Calculations on Bᵢ⁰ in Ag₆Zn₆Sn (No. 12) (supercell of 26 atoms) with HSE06 yield a DOS within ~0.4 eV of E_F of 0.212 states/eV per atom. With r2SCAN+rVV10, we obtain for the (10-10) surface of Cd3S2Te (P63mc) (11.1 Å film) a surface formation energy of 0.37 J m-2. With r2SCAN, we obtain for Ir2Ni (Immm) a unit cell dimension a of 2.703 Å, a b of 3.688 Å, a lattice parameter c of 7.846 Å, a mass per unit volume of 18.81 g/cm^3, an average distance from each atom to its closest neighbor of 2.605 Å and a closest atom–atom distance of 2.594 Å. Calculations on SnGeC₃Si₇ (No. 8) with PET-OMat-S (machine-learned potential) yield a G_VRH of 57.64 GPa, a Young's modulus (Voigt–Reuss–Hill average) of 146.6 GPa, a highest Gamma-point phonon wavenumber of the calculated cell of 717.9 1/cm, a SnGe₄Si₇–SnC₄Si₇ mixing energy (Cm endmembers as reference) of 10.12 meV per atom, a Poisson's ratio (Hill) of 0.271 and an isotropic aggregate V_P of 6.970 km s⁻¹. Calculations on a (100)-oriented slab of V₃Rh₇ (≈13-Å-thick layer, film plane {110} in the underlying cubic frame, outermost Rh exchanged for Pt) with PBEsol yield a DOS within ~0.2 eV of E_F of 0.925 states/eV per atom. With LDA, we obtain for cubic inverse perovskite Ca₃GeO an average volume per atom of 19.5 Å^3/atom. In experiments on it, the volume is 21.14 Å³/atom (diffraction). With PBEsol, we obtain for BaCo₂Ge₂ (100) (No. 139) (slab thickness = 4.0 Å) a vacuum work function of 4.51 eV. Calculations on F_O (site 1 of 4) in LaLuNb₂O₈ (No. 3) (on 1 of 16 sublattice sites) with DSH (remark: doubtful: the cells may differ in a second way, such as a distortion that only some of them made, so their differences needn't come from the stated change) yield a computed largest E_g near the Fermi energy of 3.265 eV and a computed electronic gap between occupied and empty levels of 2.488 eV.